First-principles data

NaMn₂F₅ in P-42m by r2SCAN meta-GGA => enthalpy of formation -2.62 eV atom⁻¹
KTbSe₂ in R-3m by DFT (PBE) => enthalpy of formation -1.77 eV atom⁻¹
RbRa₂Nb₃O₁₀ in P4/mmm by HSE06 hybrid DFT => enthalpy of formation -2.80 eV atom⁻¹
BaNbO3Br in I4mm by r²SCAN+rVV10 => enthalpy of formation -2.83 eV atom⁻¹
Rb₂LiInF₆ in Fm-3m by PBE0 => enthalpy of formation -2.88 eV atom⁻¹
Cu2Sb-type MnAlGe in P4/nmm by DFT-LDA => enthalpy of formation -0.18 eV atom⁻¹
Cs3NiO4 in I-42m by r2SCAN meta-GGA => enthalpy of formation -1.11 eV atom⁻¹
SrZnBi2 in I4/mmm by r2SCAN meta-GGA => enthalpy of formation -0.53 eV atom⁻¹
CrMoCl₆ in Fdd2 by r²SCAN+U+rVV10 => enthalpy of formation -1.36 eV atom⁻¹
Fe₃F₈ in C2/m by r²SCAN+U => enthalpy of formation -2.54 eV atom⁻¹
KLiMgCl4 in I-4 by r²SCAN+rVV10 => enthalpy of formation -2.15 eV atom⁻¹
KCo₂O₃ in P2₁ by r²SCAN+U+rVV10 => enthalpy of formation -1.33 eV atom⁻¹
PuSc₄ in Amm2 by DFT (PBE) => enthalpy of formation 0.01 eV atom⁻¹
Tl₄GdTe₃ in I4/mcm by r2SCAN meta-GGA => enthalpy of formation -0.63 eV atom⁻¹
orthorhombic perovskite calcium manganite by r2SCAN meta-GGA => enthalpy of formation -2.62 eV atom⁻¹; vs observed: formation enthalpy = -1238 kJ/mol, or -2.566 eV/atom (powder)
Ta₂Os₄BeSi in P4/mmm by r2SCAN meta-GGA => enthalpy of formation -0.40 eV atom⁻¹